With HSE06, we obtain for SmYO2F2 (R3m) a largest on-site spin moment of 4.887 Bohr magnetons.
Measurements on CuF2 (P21/c) find an ordered moment of 0.75 μB (for Cu, at 1.9 K, by neutron diffraction, on a powder). Calculations on CuF2 (Pbca) (uniaxial strain ∥ [100]: +1%, transverse dimensions constant) with LDA+U yield a largest on-site spin moment of 0.775 Bohr magnetons, a total energy per atom referenced to zero strain of 0.544 meV per atom and a tension-positive uniaxial stress of 1.752 GPa.
With PBEsol, we obtain for GdTaO4 (P2/c) (+4.5% biaxial strain in the (100) plane) a largest on-site spin moment of 6.786 Bohr magnetons, a total energy per atom referenced to zero strain of 35.62 meV per atom and a direction-averaged in-plane stress σip (positive for tension) of 9.371 GPa.
With r2SCAN, we obtain for KNi2F7 (Cmmm) a largest on-site spin moment of 2.090 Bohr magnetons.
Measurements on LaCrO3 (Pnma) find an ordered moment of 2.49 μB (powder, for Cr, neutron diffraction). Calculations on LaCrO3 (Pm-3m) with MS2 (remark: not the ground state) yield a largest on-site spin moment of 2.669 Bohr magnetons.
With PBE, we obtain for Fe2Co4CdSi (R-3m) (lattice fixed to that of Fe2Co4ZnSi) a largest on-site spin moment of 2.802 Bohr magnetons.
With PBE+U, we obtain for Mg3EuGe3 (Cmcm) a largest on-site spin moment of 6.740 Bohr magnetons.
Calculations on Mg3CoZn9Si5 (P-62m) with PBE yield a largest on-site spin moment of 0.000 Bohr magnetons.
Calculations on Mn2HfTiO6 (R3) with PBE yield a largest on-site spin moment of 3.746 Bohr magnetons.
When BiFeO3 (R3c) at ambient pressure is measured, the ordered moment is 3.75 μB (for Fe). With LDA, we obtain for BiFeO3 (P4mm) (1 GPa) a largest on-site spin moment of 3.555 Bohr magnetons.
Calculations on La2FeAlO6 (P4/mmm) (at 6 GPa) with WC (remark: doubtful) yield a largest on-site spin moment of 2.187 Bohr magnetons.
In the lab, unstrained MnPS3 (C2/m) shows an ordered moment of 4.43 μB (for Mn, by neutron diffraction). Calculations on MnPS3 (C2/m) ((001)-plane biaxial strain: +2%) with r2SCAN yield a largest on-site spin moment of 4.280 Bohr magnetons.
In the lab, unstrained CoCl2 (rhombohedral, R-3m) shows an ordered moment of 3.1 μB (for Co, neutron diffraction). With LDA+U, we obtain for CdCl2-type CoCl2 (R-3m) (-0.8% uniaxial strain along [11-20]) a largest on-site spin moment of 2.690 Bohr magnetons.
With r2SCAN, we obtain for La3Fe5TiO14 (P321) a largest on-site spin moment of 4.010 Bohr magnetons.
Calculations on Ba2RuPbO6 (P4/mmm) (+2.4% uniaxial strain along [100]) with PBEsol yield a largest on-site spin moment of 1.883 Bohr magnetons, a total energy per atom referenced to zero strain of 4.705 meV per atom and a tension-positive uniaxial stress of 4.489 GPa.
In the lab, CuRh2O4 (I41/amd) shows an ordered moment of 0.56 μB (for Cu, reduced by quantum fluctuations, at 4 K, by neutron diffraction, on a powder). Calculations on CuRh2O4 (Fd-3m) (+0.75% uniaxial strain parallel to [110]) with AM05 yield a largest on-site spin moment of 0.139 Bohr magnetons.